CsNaPdP2 in Cmcm by HSE06 hybrid DFT -> calculated energy band gap 1.39 eV
Be(BF4)F in Cc by r2SCAN+rVV10 -> calculated energy band gap 9.41 eV
PaH2 in R-3m by r2SCAN meta-GGA -> calculated energy band gap 0.00 eV
ScGe2F7 in C2 by r2SCAN+D4 -> calculated energy band gap 4.52 eV
CaIrH6 in R3m by r2SCAN meta-GGA -> calculated energy band gap 0.00 eV
beryllium arsenide (Be3As2) in I-42d by HSE06 hybrid DFT -> calculated energy band gap 1.12 eV
Rb2SeCl6 in Fm-3m by HSE06 hybrid DFT -> calculated energy band gap 3.12 eV
Be(OH)F in P212121 by r2SCAN+rVV10 -> calculated energy band gap 6.87 eV
Y4SiSb2Br in Pmmm by r2SCAN meta-GGA -> calculated energy band gap 0.00 eV
Sr4Zr3(CN2)10 in P21212 by HSE06 hybrid DFT -> calculated energy band gap 3.98 eV
YRhTe in P63mc by optB86b-vdW -> calculated energy band gap 0.00 eV
SnGe2O6 in P312 by HSE06 hybrid DFT -> calculated energy band gap 2.54 eV
Cs4Te in Pm-3m by r2SCAN+rVV10 -> calculated energy band gap 0.00 eV
LaAgTi2O6 in Fm-3m by HSE06 hybrid DFT -> calculated energy band gap 2.89 eV
K4CdZnPb2 in C2/m by r2SCAN+rVV10 -> calculated energy band gap 0.20 eV
lithium hexatitanate (Li2Ti6O13) in C2/m by HSE06 hybrid DFT -> calculated energy band gap 4.65 eV [experiment: band gap 3.52 eV (powder)]
CaGeP2S6 in P21 by HSE06 hybrid DFT -> calculated energy band gap 2.99 eV
LaPO4 in P21/c by HSE06 hybrid DFT -> calculated energy band gap 7.49 eV [experiment: optical gap 8.0 eV (host exciton creation energy near 10 K)]
Sc6CrO12 in R-3 by r2SCAN meta-GGA -> calculated energy band gap 1.08 eV
GeSi in P63mc by HSE06 hybrid DFT -> calculated energy band gap 1.06 eV [experiment: Si0.5Ge0.5 (alloy, amorphous): optical gap 1.43 eV (film, hydrogenated a-Si,Ge:H, about 50 at.% Ge, magnetron sputtered, Tauc plot)]
Li3AuTe2 in R-3c by HSE06 hybrid DFT -> calculated energy band gap 2.59 eV
Na2TaSbO6 in P21/m by HSE06 hybrid DFT -> calculated energy band gap 4.35 eV
CaMgZnN2 in P3m1 by DD-RSH-CAM with spin-orbit coupling -> calculated energy band gap 2.75 eV [experiment: CaMgZnN2 (alloy, P-3m1): band gap 2.45 eV (300 K, band-to-band photoluminescence peak)]
potassium borohydride (KBH4) in P3m1, start: r²SCAN by GW (G₀W₀@r2SCAN) -> calculated energy band gap 9.48 eV